DFT results

| Compound | Symmetry | System | Functional | Remark | Result | lab value |
|---|---|---|---|---|---|---|
| wurtzite gallium(III) phosphide | P6_3mc | point defect Te_Ga, 1 out of 18 | DFT-PBEsol | - | calculated widest gap near the Fermi level 0.438 eV; calculated gap between filled and empty levels 0.000 eV | GaP (wurtzite, P63mc): band gap 2.13 eV (nanostructure, 4 K) |
| Mg2HgZnTe4 | Pm | point defect I_Te (next to 1 Hg, 1 Mg and 2 Zn), 1 out of 16 | LAK | - | calculated widest gap near the Fermi level 1.185 eV; calculated gap between filled and empty levels 0.000 eV | - |
| Pb3SnS4 | Pmn21 | - | DFT-HSE06 | - | calculated widest gap near the Fermi level 0.885 eV; calculated gap between filled and empty levels 0.885 eV | - |
| ZrS3 (zirconium trisulphide) | - | point defect Cl_S (3-fold site) in a sheet, dopant: Cl, 4.17% | DFT-HSE06 | doubtful: a missing or small moment may come from starting with too little spin, or none | calculated widest gap near the Fermi level 0.848 eV; calculated gap between filled and empty levels 0.000 eV; net spin moment of the cell 0.000 μB; largest spin moment on one atom 0.000 μB | - |